Task: estimate the PBE result for YNi2Ga [Pnma].
Answer: volume 16.2 Å³/atom

Q: What does PBE give for ordered Cd$_{0.75}$Zn$_{0.25}$Te [Cm]?
A: The volume is 34.2 Å³/atom.

Task: estimate the MACE-MPA-0 (machine-learned potential) result for TlIn [R$\bar{3}$m].
Answer: volume 29.3 Å³/atom

Q: What does RPBE give for anti-CdI2-type silver oxide?
A: The volume is 15.7 Å³/atom.
Experiment gives Ag2O (Pn-3m) a volume of 17.98 Å³/atom (diffraction).